Computed values

When V3Cr3Ga2 (Pmm2, No. 25) (+2.25% shear strain between [001] and [010]) is calculated with PET-OMat-S (machine-learned potential), the energy relative to the unstrained cell is 1.578 meV/atom and the shear stress is 1.676 GPa.
We ran DFT (PBE) on NbRuSb half-Heusler and found that its lattice constant a is 6.179 Å, its density is 8.891 g/cm³ and its mean distance to the nearest neighbour is 2.675 Å. Measurements on NbRuSb (F-43m) find a = 6.137 Å (experimental value quoted from Evers et al.).
When Ni4GePt (P-6m2, No. 187) is calculated with DFT (PBEsol), the theoretical band gap is 0.00 eV.
We ran r2SCAN meta-GGA on a 2D slab of TiTe2 (titanium ditelluride) (+2.4% biaxial strain in its plane) and found that its work function is 5.02 eV.
When InBi (P4/nmm) is calculated with optB88-vdW, the volume is 32.6 Å³ per atom. Measurements on it find a volume of 29.88 Å³/atom (diffraction).
When Sn2GePb (P3m1, No. 156) (-2% uniaxial strain along [0001]) is calculated with DFT (PBEsol), the density of states within about 0.2 eV of the Fermi level is 0.186 states/eV per atom, the mean Fermi velocity is 3.840 10⁵ m/s and the uniaxial stress, positive in tension is -1.377 GPa.
We ran DFT (PBE) on wurtzite aluminum antimonide (remark: doubtful) and found that its static permittivity is 13.1. In the lab, AlSb (zincblende, F-43m) shows a static permittivity of 11.
We ran DFT (PBEsol) on ordered Sc0.25In0.25Al0.5N (Pm, No. 6) (+1.5% biaxial strain in the (100) plane, other dimensions held) and found that its mean distance to the nearest neighbour is 1.964 Å, its shortest distance from Sc to its first shell of neighbours is 2.082 Å and its longest distance from Sc to its first shell of neighbours is 2.166 Å.
We ran PET-OMAD-S (machine-learned potential) on HfVN2 (P-6m2, No. 187) and found that its bulk modulus is 275 GPa.
We ran PBE+D3(BJ) on ZrSn3S7Se (P3m1, No. 156) and found that its hole mass (harmonic mean over directions) is 0.306 m_e.
We ran DFT (PBEsol) on Zr2Ag (I4/mmm) (at 3 GPa) and found that its volume is 20.0 Å³ per atom. Measurements on Zr2Ag (I4/mmm) at ambient pressure find a volume of 21.08 Å³/atom (diffraction).
When MnFePd3Ni3 (P-4m2, No. 115) (-0.5% uniaxial strain along [110]) is calculated with DFT (PBE), the volume is 13.1 Å³ per atom.